Simulation summary

Crystal	Symmetry	Case	Method	Remark	Result	experimental value
trigonal WTiS2Te2	P3m1	-	DFT (LDA)	-	electronic DOS in a window of about ±0.2 eV centered on the Fermi energy 0.401 states/eV per atom	-
monoclinic Zn2LiNaK2O4	Cm	-	DFT (PBEsol)	-	Debye temperature ΘD from the average sound velocity 357.8 K	-
ε-dititanium nitride	-	uniaxial ε_[110] = +1.5%, ε⊥ = 0	GFN1-xTB (tight binding)	without LO-TO splitting	highest-frequency Γ mode without LO–TO splitting 350 cm^-1	-
trigonal lanthanum hafnium niobium oxide LaHfNbO6	P-31c	(0001)-plane biaxial strain: +1%, cell clamped out of plane	r2SCAN+D3(BJ)-ATM	without LO-TO splitting	highest-frequency Γ mode without LO–TO splitting 709 cm^-1	-
cubic intermetallic TiPtCu4	F-43m	-	EAM (force field)	without LO-TO splitting	highest-frequency Γ mode without LO–TO splitting 408 cm^-1	-
tetragonal In2SbTe	P4/mmm	-	DFT (LDA)	-	electronic DOS in a window of about ±0.2 eV centered on the Fermi energy 0.339 states/eV per atom; average Fermi velocity 9.913 10⁵ m/s	-
monoclinic CsH2As	C2	-	DFT (r2SCAN)	-	average nearest-neighbor distance at the 2-coordinate As site 1.531 Å	-
tetragonal magnesium zinc oxide MgZn2O3	I4/mmm	+1.6% isotropic strain within the (001) plane	DFT (r2SCAN)	-	total energy per atom referenced to zero strain 3.786 meV atom⁻¹; mean in-plane normal stress in the tension-positive convention 3.838 GPa	-
monoclinic lanthanum scandium indium telluride LaSc2In3Te6	Cm	-	DFT (LDA)	-	energy relative to the composition-weighted average of ScInTe2 and LaInTe2 in their R3m forms 14.29 meV atom⁻¹	-
monoclinic RbC2O2	C2/m	-	DFT (LDA)	-	calculated Eg 2.59 eV	-
tetragonal intermetallic Mo2Ag2Cu	I4mm	uniaxial ε_[001] = +2.4%, ε⊥ = 0	MACE-MPA-0 (machine-learned potential)	-	total energy per atom referenced to zero strain 4.860 meV atom⁻¹; uniaxial stress (+ tensile, − compressive) 4.034 GPa	-
tetragonal rubidium cadmium arsenide RbCdAs	P4/nmm	-	PBEsol+D3	doubtful: the gap is so narrow that the bands may be crossed or inverted	calculated minimum direct band gap 0.171 eV	-
monoclinic zirconium platinum sulfide ZrPtS4	C2/m	-	PET-OMat-S+D3(BJ) (machine-learned potential)	-	highest phonon frequency at q = 0 for the cell used in the calculation 350.7 cm^-1	-
tetragonal intermetallic TaPd2Zn	P4/mmm	-	LDA (VWN)	-	calculated Eg 0.00 eV	-
trigonal AlGaBP3	P3m1	-	evGW0@r2SCAN	-	calculated minimum direct band gap 2.126 eV	-
orthorhombic intermetallic WNb2Mo3	Cmmm	-	PET-OMat-S (machine-learned potential)	-	compression modulus 231 GPa	-
Rb2ZnF4	I4/mmm	on the lattice of Rb2CdF4	DFT (PBEsol)	-	frequency of the lowest Γ-point optical mode (negative values denote imaginary frequencies) 33.86 cm^-1	-
rhombohedral magnesium vanadium iodide MgVI4	R-3m	[11-20] axis strained uniaxially by +2.4%	PET-OMat-S+D3(BJ) (machine-learned potential)	-	total energy per atom referenced to zero strain 2.874 meV atom⁻¹; uniaxial stress (+ tensile, − compressive) 1.157 GPa	-
orthorhombic intermetallic PdNiAuIn	Pmmm	-1% isotropic strain within the (001) plane	HSE03	doubtful	average Fermi velocity 6.300 10⁵ m/s	-
orthorhombic intermetallic ZrTiAu	Imma	-	PET-OMAD-S (machine-learned potential)	without LO-TO splitting	highest-frequency Γ mode without LO–TO splitting 295 cm^-1	-
zincblende gallium nitride	-	-	vdW-DF3-opt2	-	volume per atom 11.5 Å3/atom	GaN (P63mc): volume = 11.52 Å³/atom (diffraction)
tetragonal intermetallic Cu3Al	I4/mmm	-	HSE12	-	frequency of the lowest Γ-point optical mode (negative values denote imaginary frequencies) 140.3 cm^-1	-
monoclinic silver carbonate	-	-	vdW-DF	-	calculated minimum direct band gap 1.257 eV	-
tetragonal intermetallic TaRu2RhAl2	P4mm	-	DFT (r2SCAN)	-	ρph(300 K) in the ab plane 25.76 μΩ-cm; phonon resistivity ρph parallel to c at T = 300 K 54.26 μΩ-cm; λe-ph 0.559; electronic mean free path ℓ at 300 K 14.51 nm	-